Computed values

Formula & Space group & System & measured & Method & Result \\
\hline
Sn$_{5}$Co$_{3}$Gd$_{2}$ & No. 72 & - & - & PBE+U & length of lattice vector a 10.43 Å; b-axis lattice constant 12.66 Å; lattice constant c 6.264 Å \\
dhcp Cu & - & - & Cu (Fm-3m): density = 8.933 g/cm³ (polycrystal, drawn wire) & GGA-PBEsol & length of lattice vector a 2.526 Å; lattice constant c 8.223 Å; volumetric mass density 9.290 g/cm^3; ⟨d$_{NN}$⟩ 2.520 Å \\
AlB7N6P2 & Pm & at 1 GPa & - & PBE+D3(BJ) & length of lattice vector a 4.325 Å; b-axis lattice constant 2.562 Å; lattice constant c 16.41 Å; volumetric mass density 2.277 g/cm^3; ⟨d$_{NN}$⟩ 1.591 Å; min. Al–1NN distance 2.562 Å \\
Pb$_{2}$SSe & No. 166 & at 0.5 gigapascals & - & GGA-PBEsol & length of lattice vector a 4.232 Å; lattice constant c 20.72 Å; volumetric mass density 8.143 g/cm^3; ⟨d$_{NN}$⟩ 2.973 Å; average distance from the Pb site to its 6 nearest neighbors 2.993 Å \\
Pd$_{3}$Pt$_{5}$Si$_{8}$ & No. 6 & - & - & GGA-PBEsol & length of lattice vector a 5.560 Å; b-axis lattice constant 3.563 Å; lattice constant c 11.93 Å; volumetric mass density 10.68 g/cm^3; ⟨d$_{NN}$⟩ 2.425 Å; conventional-cell β 90.01 ° \\
spinel Ge$_{3}$N$_{4}$ & - & +2% (111) biaxial strain & unstrained Ge3N4 (Fd-3m): a = 8.213 Å (powder, X-ray diffraction); unstrained Ge3N4 (γ, spinel, Fd-3m): density = 6.57 g/cm³ & LDA & length of lattice vector a 8.274 Å; volumetric mass density 6.427 g/cm^3; ⟨d$_{NN}$⟩ 1.934 Å; min. Ge–1NN distance 1.889 Å; first-shell Ge bond distance (max.) 2.005 Å; out-of-plane strain normal to (111) -0.684 % \\
ReMo$_{4}$ & No. 12 & -1% (001) biaxial strain & - & GGA-PBEsol & length of lattice vector a 12.72 Å; b-axis lattice constant 4.365 Å; lattice constant c 2.734 Å; volumetric mass density 12.59 g/cm^3; ⟨d$_{NN}$⟩ 2.662 Å; min. Mo–1NN distance 2.645 Å \\
NiWO4 & P2/c & -2.4% uniaxial strain along [100] & NiWO4 (monoclinic wolframite, P2/c): a = 4.599, c = 4.907 Å (diffraction, on the paper's own axes) & GGA-PBE & length of lattice vector a 4.504 Å; b-axis lattice constant 5.765 Å; lattice constant c 4.990 Å; volumetric mass density 7.858 g/cm^3; ⟨d$_{NN}$⟩ 1.895 Å; min. Ni–1NN distance 2.034 Å \\
MoZrN$_{2}$ & No. 164 & uniaxially strained by +2% along [1$\bar{1}$00] & - & GGA-PBE & length of lattice vector a 3.013 Å; lattice constant c 5.824 Å; volumetric mass density 7.903 g/cm^3; ⟨d$_{NN}$⟩ 2.236 Å; min. Zr–1NN distance 2.306 Å; first-shell Zr bond distance (max.) 2.314 Å \\
SnPb$_{4}$Se$_{5}$ & No. 139 & - & - & GGA-PBEsol & length of lattice vector a 4.293 Å; lattice constant c 30.36 Å; volumetric mass density 7.968 g/cm^3; ⟨d$_{NN}$⟩ 3.015 Å; min. Se–1NN distance 2.973 Å; first-shell Se bond distance (max.) 3.082 Å \\
W4MoN5 & P-6m2 & +1% uniaxial strain along [0001] & - & r²SCAN & length of lattice vector a 2.850 Å; lattice constant c 14.61 Å; volumetric mass density 14.56 g/cm^3; ⟨d$_{NN}$⟩ 2.185 Å; min. W–1NN distance 2.152 Å; first-shell W bond distance (max.) 2.209 Å \\
SnGeSi$_{6}$O$_{16}$ & No. 5 & +1% (010) biaxial strain & - & GGA-PBEsol & length of lattice vector a 16.02 Å; b-axis lattice constant 7.126 Å; lattice constant c 7.229 Å; volumetric mass density 2.769 g/cm^3; ⟨d$_{NN}$⟩ 1.651 Å; min. O–1NN distance 1.629 Å \\
bcc Fe & No. 229 & at 2 gigapascals & Fe (Fe I, Im-3m) at ambient pressure: density = 7.84 g/cm³; Fe (bcc, Im-3m) at ambient pressure: a = 2.866 Å (ferrite phase in carbon steel) & GGA-PBE & length of lattice vector a 2.821 Å; volumetric mass density 8.264 g/cm^3; ⟨d$_{NN}$⟩ 2.443 Å; average distance from the Fe site to its 8 nearest neighbors 2.443 Å \\
EuH$_{2}$ & No. 62 & +1.5% (001) biaxial strain & EuH2 (Pnma): a = 6.239, b = 3.796, c = 7.196 Å (diffraction, on the paper's own axes) & GGA-PBEsol & length of lattice vector a 6.021 Å; b-axis lattice constant 3.682 Å; lattice constant c 6.831 Å; volumetric mass density 6.754 g/cm^3; ⟨d$_{NN}$⟩ 2.346 Å; min. H–1NN distance 2.287 Å \\
Zn$_{3}$HgS$_{3}$Se & No. 156 & - & - & GGA-PBE & length of lattice vector a 3.963 Å; lattice constant c 13.25 Å; volumetric mass density 5.269 g/cm^3; ⟨d$_{NN}$⟩ 2.407 Å \\
TlYBr$_{4}$ & No. 65 & - & - & GGA-PBEsol & length of lattice vector a 10.21 Å; b-axis lattice constant 10.46 Å; lattice constant c 4.224 Å; volumetric mass density 4.513 g/cm^3; ⟨d$_{NN}$⟩ 2.832 Å; min. Br–1NN distance 2.719 Å \\
Mn$_{7}$Y$_{2}$Ba$_{4}$O$_{15}$ & No. 65 & - & - & PBE+U & length of lattice vector a 4.097 Å; b-axis lattice constant 51.61 Å; lattice constant c 3.932 Å \\
AlIn$_{2}$P$_{2}$Sb & No. 44 & -3% (001) biaxial strain & - & GGA-PBEsol & length of lattice vector a 4.061 Å; b-axis lattice constant 4.100 Å; lattice constant c 18.41 Å; volumetric mass density 4.769 g/cm^3; ⟨d$_{NN}$⟩ 2.499 Å; min. Al–1NN distance 2.404 Å \\
Ti$_{2}$ZrPb$_{3}$O$_{9}$ & No. 25 & -3% (010) biaxial strain & - & GGA-PBEsol & length of lattice vector a 3.845 Å; b-axis lattice constant 12.04 Å; lattice constant c 4.143 Å; volumetric mass density 8.245 g/cm^3; ⟨d$_{NN}$⟩ 2.022 Å; min. Zr–1NN distance 1.944 Å \\
AlB2-type MgB2 & P6/mmm & - & a = 3.083, c = 3.521 Å (AlB2 type), density = 2.57 g/cm³ (hexagonal, 298 K) & GGA-PBEsol & length of lattice vector a 3.066 Å; lattice constant c 3.491 Å; volumetric mass density 2.684 g/cm^3; ⟨d$_{NN}$⟩ 2.009 Å \\
Ti$_{2}$HfO$_{6}$ & No. 5 & - & - & GGA-PBE & length of lattice vector a 10.36 Å; b-axis lattice constant 5.794 Å; lattice constant c 6.461 Å; volumetric mass density 3.171 g/cm^3; ⟨d$_{NN}$⟩ 1.834 Å; conventional-cell β 90.62 ° \\
WMoSe4 & - & sheet, +0.8% uniaxial strain along a shortest lattice vector & - & GGA-PBEsol & length of lattice vector a 3.297 Å; b-axis lattice constant 5.658 Å; ⟨d$_{NN}$⟩ 2.519 Å; thickness d from the bottommost to the topmost atom 3.332 Å; min. W–1NN distance 2.517 Å; first-shell W bond distance (max.) 2.527 Å \\
PbAgAuPd & No. 166 & at 5 gigapascals & - & GGA-PBE & length of lattice vector a 4.716 Å; lattice constant c 23.17 Å; volumetric mass density 13.81 g/cm^3; ⟨d$_{NN}$⟩ 2.873 Å; average distance from the Pb site to its 8 nearest neighbors 2.891 Å \\
TaNb2C3 & P-3m1 & +1.6% biaxial strain in the (0001) plane & - & GGA-PBE & length of lattice vector a 3.215 Å; lattice constant c 7.670 Å; volumetric mass density 9.741 g/cm^3; ⟨d$_{NN}$⟩ 2.247 Å; min. Nb–1NN distance 2.248 Å; first-shell Nb bond distance (max.) 2.267 Å \\
SnAl$_{2}$MgO$_{6}$ & No. 155 & at 12 gigapascals & - & r²SCAN & length of lattice vector a 5.016 Å; lattice constant c 12.40 Å; volumetric mass density 5.400 g/cm^3; ⟨d$_{NN}$⟩ 1.876 Å; min. Al–1NN distance 1.834 Å; first-shell Al bond distance (max.) 1.894 Å \\
Mo$_{2}$S$_{3}$Se & No. 156 & uniaxially strained by -3% along [0001] & - & PBE+D3(BJ) & length of lattice vector a 3.185 Å; lattice constant c 11.86 Å; volumetric mass density 5.849 g/cm^3; ⟨d$_{NN}$⟩ 2.418 Å; min. Mo–1NN distance 2.394 Å; first-shell Mo bond distance (max.) 2.515 Å \\
Sn3SiO8 & R-3 & - & - & GGA-PBEsol & length of lattice vector a 6.910 Å; lattice constant c 8.821 Å; volumetric mass density 6.996 g/cm^3; ⟨d$_{NN}$⟩ 1.904 Å \\
InRu$_{6}$La$_{2}$Si$_{3}$ & No. 25 & uniaxially strained by +3% along [001] & - & GGA-PBEsol & length of lattice vector a 3.670 Å; b-axis lattice constant 5.545 Å; lattice constant c 10.33 Å; volumetric mass density 8.561 g/cm^3; ⟨d$_{NN}$⟩ 2.560 Å; min. La–1NN distance 3.151 Å \\
NiRhCo$_{2}$P$_{2}$ & No. 189 & at 15 gigapascals & - & GGA-PBE & length of lattice vector a 5.970 Å; lattice constant c 6.378 Å; volumetric mass density 8.639 g/cm^3; ⟨d$_{NN}$⟩ 2.242 Å; min. Co–1NN distance 2.323 Å; first-shell Co bond distance (max.) 2.822 Å \\
1T'-TaTe$_{2}$ & No. 12 & uniaxially strained by -4.5% along [100] & TaTe2 (C2/m): a = 14.76, b = 3.63, c = 9.32 Å (X-ray diffraction at room temperature, on the paper's own axes); unstrained TaTe2 (monoclinic, C2/m): density = 9.4 g/cm³ (298 K) & PBE+D3(BJ) & length of lattice vector a 13.84 Å; b-axis lattice constant 3.663 Å; lattice constant c 9.275 Å; volumetric mass density 9.802 g/cm^3; ⟨d$_{NN}$⟩ 2.730 Å; min. Ta–1NN distance 2.666 Å \\
orthorhombic tridymite (SiO$_{2}$) & No. 20 & - & a = 5.034, b = 8.755, c = 8.212 Å (diffraction, on the paper's own axes), density = 2.26 g/cm³ (α-tridymite, natural mineral) & GGA-PBE & length of lattice vector a 5.051 Å; b-axis lattice constant 8.921 Å; lattice constant c 8.392 Å; volumetric mass density 2.111 g/cm^3; ⟨d$_{NN}$⟩ 1.620 Å; minimum nearest-neighbour distance for Si 1.616 Å \\
Mn$_{3}$Pb$_{2}$O$_{8}$ & No. 166 & - & - & PBE+U & length of lattice vector a 5.943 Å; lattice constant c 17.95 Å \\